Simulation summary

rhombohedral GaTlGe2Te2 (space group R3m, no. 160), free-standing 2D crystal, 2-layer; PET-OMAD-S+D3(BJ) (machine-learned potential); cleavage energy: 0.58 J/m2
monoclinic WHfN2O2 (space group C2/m, no. 12); BLYP (remark: doubtful: it includes the strain energy of another functional's geometry); formation energy: -2.02 eV/atom
ScS, (110) film, about 9 Å thick, with La for the outermost Sc; DFT-PBEsol; work function: 2.59 eV
tetragonal Mn2TiZrSr4O12 (space group I4/mmm, no. 139); PET-OMat-S (machine-learned potential) (remark: not the ground state; doubtful: the cell and its end members may not have kept one structure); energy of mixing from Sr2TiMnO6 and Sr2ZrMnO6 in the P4/mmm structure: -2.212 meV/atom
trigonal Al2GaN3 (space group P3m1, no. 156), neutral Li interstitial (Li_i), relative to the pure elements, supercell of 24 atoms; DFT (r2SCAN) (remark: doubtful: it includes the strain energy of another functional's geometry); formation energy: 2.81 eV
TiGeSi, (010) film, about 9 Å thick (on the ordered crystal's own axes), with C for the outermost Ge; DFT-PBEsol; mean distance to the nearest neighbour: 2.035 Å; height between the outermost atoms: 6.311 Å; distance from a replaced site to the nearest atom of the rest of the film: 1.821 Å
rhombohedral ordered Ge0.75Sn0.25 (space group R3m, no. 160), (11-20) face, 6.4 Å film with H-terminated surfaces; DFT-PBE; distance between the film's outermost nuclei other than H: 4.319 Å; shortest distance between two atoms other than H: 2.476 Å
monoclinic ordered Hf0.25Ti0.75O2 (space group Pm, no. 6), P-on-O substitution (P_O) (site 5 of 8), site fraction 1/16; DFT-PBEsol; net spin moment of the cell: 0.998 μB; largest spin moment on one atom: 0.311 μB
ZrO2 (space group P42/nmc); DFT-PBEsol; lattice constant a: 3.582 Å; lattice constant c: 5.172 Å; vs lab value: a = 5.11 Å (tetragonal, face-centred fluorite-type cell)
2H-gallium(II) sulfide, free-standing 2D crystal, 2-layer; r2SCAN+D3(BJ); mean electron effective mass: 0.51 m_e
triclinic WHf3O8 (space group P1, no. 1); DFT-PBE (remark: doubtful: the cell and its end members may not have kept one structure); energy of mixing from HfO2 and WO2 in the P21/c structure: 74.96 meV/atom
HfO2 (space group P42/nmc), (101) surface, 11.7 Å film; MACE-MPA-0 (machine-learned potential); surface energy: 1.01 J/m2
In2NS (space group R-3m), neutral S-on-N antisite, 28-atom cell; DFT-PBEsol; density of states within about 0.4 eV of the Fermi level: 0.257 states/eV per atom
orthorhombic Ga2Al2As3Sb (space group Pmm2, no. 25); DFT-PBEsol; mean electron effective mass: 0.13 m_e
PtPdGeSi (space group Pmn21); SevenNet-l3i5 (machine-learned potential); shear modulus (Hill average): 29.17 GPa; Young's modulus (Hill average): 81.64 GPa
spinel cobalt orthosilicate; HSE03; computed band gap: 0.00 eV
γ-TaNO; MACE-MPA-0 (machine-learned potential); volume: 13.9 Å³/atom; vs lab value: volume = 13.51 Å³/atom (diffraction)
NiAs-type chromium antimonide (space group P63/mmc, no. 194), (11-20) face, film thickness 8.0 Å; DFT-PBEsol; net magnetic moment: 1.50 μB/atom
wurtzite InAs (space group P63mc), (10-10) surface, 14.9 Å film; DFT-PBEsol; mean distance to the nearest neighbour: 2.613 Å; distance between the film's outermost nuclei: 13.00 Å; shortest distance between two atoms: 2.552 Å
SrPd2BiP (space group I4mm), (110) surface, 4.4 Å film; DFT-PBEsol; work function: 3.68 eV
CoCu (space group P-6m2), (11-20) surface, 7.5 Å film; DFT-PBE; work function: 4.40 eV
trigonal ordered Al0.25In0.75N (space group P3m1, no. 156); DFT-PBE (remark: doubtful: the cell and its end members may not have kept one structure); energy of mixing from AlN and InN in the P63mc structure: 94.53 meV/atom
calcite-type gallium borate, neutral B-on-Ga antisite defect (B_Ga), relative to the pure elements, supercell of 40 atoms; DFT-PBEsol (remark: doubtful: it includes the strain energy of another functional's geometry); formation energy: 1.33 eV
TiVTe4, Bi substituting for Te (next to 1 Ti and 2 V) in a sheet, 1 in 24; DFT-PBEsol; density of states within about 0.4 eV of the Fermi level: 0.665 states/eV per atom; spin polarisation near the Fermi level: 22.90 %; net spin moment of the cell: 7.794 μB; largest spin moment on one atom: 1.228 μB
alpha-Al2O3 (space group R-3c), (0001) surface, 8.7 Å film; DFT (r2SCAN) (remark: doubtful: it includes the strain energy of another functional's geometry); surface energy: 1.88 J/m2; vs lab value: Al2O3 (R-3c): mean surface energy = 1 J/m² (from equilibrium with liquid nickel, sessile drop)
C54 titanium disilicide, (100) face, film thickness 4.8 Å; DFT-PBEsol; density of states within about 0.2 eV of the Fermi level: 0.640 states/eV per atom
IrTe2 (space group C2/m); DFT-PBE; volume: 24.7 Å³/atom; vs lab value: IrTe2 (C2): volume = 23.77 Å³/atom (100 K, diffraction)
tetragonal Cr2BaAs2 (space group I4/mmm, no. 139), (101) face, film thickness 3.8 Å; SevenNet-l3i5 (machine-learned potential) (remark: not the ground state); surface energy: 0.77 J/m2
r-boron nitride, free-standing 2D crystal, layer count 1; vdW-DF2; hole mass (harmonic mean over directions): 0.695 m_e
HfTi2N3 (space group P-3m1), neutral Hf-on-Ti antisite, 24-atom cell; LAK; density of states within about 0.4 eV of the Fermi level: 0.352 states/eV per atom
rutile-type magnesium fluoride, (100) face, film thickness 11.7 Å; PBEsol+D3; surface energy: 1.03 J/m2
rhombohedral CuCoSi4 (space group R-3m, no. 166), neutral Cu monovacancy (V_Cu), cell size N_atoms = 24; r2SCAN+rVV10; density of states within about 0.4 eV of the Fermi level: 0.264 states/eV per atom